Simulation summary

rock-salt MgO, -3.6% isotropic strain within the (111) plane; GW (G0W0 from PBE); calculated smallest direct gap: 7.707 eV [experiment: unstrained MgO (Fm-3m): band gap = 7.77 eV (reflectance)]
α-alane (AlH3), +1.5% isotropic strain within the (0001) plane; GW (G0W0 from PBE); calculated smallest direct gap: 4.662 eV [experiment: unstrained AlH3 (R-3c): optical gap = 3.72 eV (powder, UV-vis diffuse reflectance absorption edge)]
B1 KBr, at 6 GPa; GGA-PBE; calculated smallest direct gap: 5.043 eV [experiment: KBr (rock salt, Fm-3m) at ambient pressure: band gap = 7.4 eV (mostly low-temperature values)]
In2AlN3 [P-3m1], +3% shear strain between [0001] and [11-20]; HSE06@PBE; calculated smallest direct gap: 2.258 eV
B3 BeTe, -1.6% isotropic strain within the (001) plane; HSEsol; calculated smallest direct gap: 4.381 eV [experiment: unstrained BeTe (F-43m): smallest direct gap = 4.1 eV (298 K)]
hexagonal LiO, +3% isotropic strain within the (11-20) plane; PBE+D4; calculated smallest direct gap: 2.114 eV [experiment: unstrained LiO (P63/mmc): optical gap = 3.0 eV (powder, 295 K, UV/Vis diffuse reflectance)]
sphalerite-type CdTe, biaxially strained by +3% in the (001) plane, cell otherwise fixed; WC; calculated smallest direct gap: 0.411 eV [experiment: unstrained CdTe (F-43m): band gap = 1.56 eV (0 K)]
perovskite KTaO3; HSE06@PBE; calculated smallest direct gap: 4.555 eV [experiment: smallest direct gap = 4.15 eV (295 K, spectroscopic ellipsometry)]
wurtzite CdS [P6_3mc, no. 186], +1.5% isotropic strain within the (0001) plane; PBE+D3(BJ); calculated smallest direct gap: 1.313 eV [experiment: unstrained CdS (P63mc): band gap = 2.42 eV]
inverse perovskite K3AuO, -1% isotropic strain within the (001) plane; mBJ; calculated smallest direct gap: 1.759 eV
rhombohedral Na1 O2 Tl1 [R-3m, no. 166], at 3 GPa; PBE0@PBE; calculated smallest direct gap: 2.665 eV
rhombohedral Ba1 C1 O3 [R3m, no. 160], uniaxially strained by +3% along [0001]; HSE06@PBE; calculated smallest direct gap: 6.530 eV
zinc-blende GaSb, -1% isotropic strain within the (001) plane; r²SCAN; calculated smallest direct gap: 0.427 eV [experiment: unstrained GaSb (sphalerite, F-43m): band gap = 0.72 eV (at Γ)]
cubic CeO2, at 4 GPa; HSE; calculated smallest direct gap: 3.831 eV [experiment: CeO2 (cubic fluorite, Fm-3m) at ambient pressure: smallest direct gap = 3.27 eV (powder, UV-vis absorption)]
α-quartz SiO2 [P3_121, no. 152], uniaxially strained by +1.2% along [0001]; HSE06@PBE; calculated smallest direct gap: 7.937 eV [experiment: unstrained SiO2 (P42/mnm): optical gap = 8.75 eV (single crystal, 290 K, optical absorption threshold)]
O3-NaRhO2; HSE06@PBE; calculated smallest direct gap: 3.271 eV [experiment: band gap = 1.8 eV (298 K, UV-vis diffuse reflectance)]
hexagonal GeO2; GLLB-SC; calculated smallest direct gap: 6.314 eV [experiment: band gap = 6.6 eV (hexagonal, quartz type)]
trigonal Ga1 In1 N3 Sc1 [P3m1, no. 156]; LDA; calculated smallest direct gap: 1.782 eV
In2AlSb3 [Imm2]; HSE06@PBE; calculated smallest direct gap: 0.854 eV
sphalerite (ZnS); GGA-PBE; calculated smallest direct gap: 2.242 eV [experiment: band gap = 3.8 eV (cubic, single crystal)]
AlBN2 [P3m1], +2.4% biaxial strain in the (10-10) plane, other dimensions held; GGA-PBE; calculated smallest direct gap: 4.396 eV
cubic BAs [F-43m, no. 216], +2.25% isotropic strain within the (001) plane; GW (G0W0 from PBEsol); calculated smallest direct gap: 3.715 eV [experiment: unstrained BAs (F-43m): smallest direct gap = 4.12 eV (298 K, ellipsometry)]
zinc-blende InP [F-43m], -1% biaxial strain in the (001) plane; WC; calculated smallest direct gap: 0.534 eV [experiment: unstrained InP (sphalerite, F-43m): band gap = 1.35 eV (at Γ)]
rock-salt BaS [Fm-3m, no. 225], +1.5% isotropic strain within the (111) plane; GGA-PBE; calculated smallest direct gap: 2.523 eV [experiment: unstrained BaS (NaCl type, Fm-3m): smallest direct gap = 3.94 eV (single crystal, 2 K, direct gap at X point)]